First-principles data

## orthorhombic Ge2PBr (space group Pmn21)
rev-vdW-DF2 results
mean atomic volume: 23.4 Å3/atom

## Sn3GeSe4 (space group R3m)
GGA-PBEsol results
mean atomic volume: 25.6 Å3/atom

## monoclinic W2S3Se (space group Cm)
rev-vdW-DF2 results
mean atomic volume: 18.7 Å3/atom

## orthorhombic PtNiGe2 (space group Pmc21)
LDA results
mean atomic volume: 14.3 Å3/atom

## Mg3SbAsP4 (space group P-43m)
GGA-PBE results
mean atomic volume: 24.5 Å3/atom

## cristobalite-type BPO4 (space group I-4)
MACE-MPA-0 (machine-learned potential) results
mean atomic volume: 11.1 Å3/atom
experiment: volume 10.38 Å³/atom (diffraction)

## rhombohedral SiSn (space group R-3m)
PET-OMat-S (machine-learned potential) results
mean atomic volume: 27.6 Å3/atom

## hexagonal tungsten mononitride (space group P63mc)
GGA-PBEsol results
mean atomic volume: 11.6 Å3/atom
experiment: WN (P-6m2): volume 10.23 Å³/atom (diffraction)